GGA-PBEsol run on cubic perovskite lanthanum aluminium oxide finished: average volume per atom = 10.8 A^3/atom; vs observed: volume 11.11 Å³/atom (diffraction)